According to r2SCAN, Ti3Nb3Al2C4 [P3m1] has a lattice parameter along the a axis of 3.108 Å and a unit cell dimension c of 18.77 Å. According to PBEsol, Sc3AlN4 [Pmmm] (under +0.75% of biaxial strain in the (100) plane ({110} on the underlying cubic axes)) has a lattice parameter along the a axis of 3.083 Å, a unit-cell parameter b of 4.450 Å and a unit cell dimension c of 6.210 Å. At the r2SCAN level, a Mg-for-Na substitution (MgNa) in hexagonal NbNaS2 [P6_3/mmc, No. 194] (1 in 8) shows a lattice parameter along the a axis of 3.408 Å, a unit cell dimension c of 14.02 Å, a ⟨d⟩ from the doped site to its 6 NNs of 2.704 Å and a ΔV_atom/V_atom of -0.937 %. At the PBE level, Ba2HfO4 [I4/mmm] shows a lattice parameter along the a axis of 4.193 Å and a unit cell dimension c of 13.62 Å. Measurements on Bi2Ca (Cmcm) find a = 4.721, c = 4.619 Å (ZrSi2-type orthorhombic, 273 K, Cmcm setting, powder X-ray diffraction, on the paper's own axes). At the r2SCAN level, orthorhombic Bi2Ca [Cmcm, No. 63] shows a lattice parameter along the a axis of 4.778 Å, a unit-cell parameter b of 17.33 Å, a unit cell dimension c of 4.530 Å, a ρ_calc of 8.108 g/cm^3, a mean nearest-neighbor separation of 3.272 Å and a minimum distance between any two atoms of 3.155 Å. According to PBE, a Br-for-S substitution (BrS) in wurtzite cadmium(II) sulfide (under +0.75% of biaxial strain in the (0001) plane, 1 in 18) has a lattice parameter along the a axis of 4.235 Å, a unit cell dimension c of 6.908 Å, a ⟨d⟩ from the doped site to its 4 NNs of 2.914 Å and a ΔV_atom/V_atom of 1.642 %. At the PBEsol level, trigonal In3Ag2 [P-3m1, No. 164] shows a lattice parameter along the a axis of 4.695 Å, a unit cell dimension c of 5.834 Å, a ρ_calc of 8.354 g/cm^3, a mean nearest-neighbor separation of 2.845 Å and a minimum distance between any two atoms of 2.840 Å. At the PBEsol level, a Ga-for-Si substitution (GaSi) (site 3 of 4) in orthorhombic ordered Hf0.5Ti0.5Si2 [Amm2, No. 38] (25% Ga) shows a lattice parameter along the a axis of 3.624 Å, a unit-cell parameter b of 3.629 Å, a ⟨d⟩ from the doped site to its 8 NNs of 2.670 Å and a ΔV_atom/V_atom of 2.232 %. At the PBEsol level, CoNiSi4 [P4/mmm] shows a lattice parameter along the a axis of 3.768 Å and a unit cell dimension c of 5.341 Å. At the r2SCAN level, Se substituting for As (next to 4 Al) in GaAl5N3As3 [P3m1] (1 in 12) shows a lattice parameter along the a axis of 3.573 Å, a unit cell dimension c of 17.38 Å, a ⟨d⟩ from the doped site to its 4 NNs of 2.473 Å and a ΔV_atom/V_atom of 0.438 %. According to PBE, a Zr-for-Sc substitution (ZrSc) in cubic Laves phase Ir2Sc (1 in 8) has a lattice parameter along the a axis of 7.408 Å, a ⟨d⟩ from the doped site to its 16 NNs of 3.103 Å and a ΔV_atom/V_atom of 0.084 %. At the PBEsol level, a sheet of As2Sb2SeTe5 shows a lattice parameter along the a axis of 4.072 Å, a unit-cell parameter b of 7.081 Å, a mean nearest-neighbor separation of 2.820 Å, a thickness d from the bottommost to the topmost atom of 7.215 Å and an average distance between Te and its 3 nearest neighbours of 2.928 Å. According to PBEsol, an As-for-Te substitution (AsTe) in cubic zinc telluride (1 in 16) has a lattice parameter along the a axis of 6.035 Å, a ⟨d⟩ from the doped site to its 4 NNs of 2.397 Å and a ΔV_atom/V_atom of -1.687 %. At the PBE+D3(BJ) level, BeBr2 [C2/c] shows a lattice parameter along the a axis of 7.794 Å, a unit-cell parameter b of 10.45 Å and a unit cell dimension c of 5.502 Å. At the PBE level, a Sr-for-K substitution (SrK) in hexagonal Au5K [P6/mmm, No. 191] (1 in 6) shows a lattice parameter along the a axis of 5.788 Å, a unit cell dimension c of 4.552 Å, a ⟨d⟩ from the doped site to its 18 NNs of 3.549 Å and a ΔV_atom/V_atom of -0.217 %. At the PBEsol level, Zn substituting for In in Ti2InN [P63/mmc] (1 in 8) shows a lattice parameter along the a axis of 3.045 Å, a unit cell dimension c of 13.81 Å, a ⟨d⟩ from the doped site to its 12 NNs of 2.977 Å and a ΔV_atom/V_atom of -1.041 %.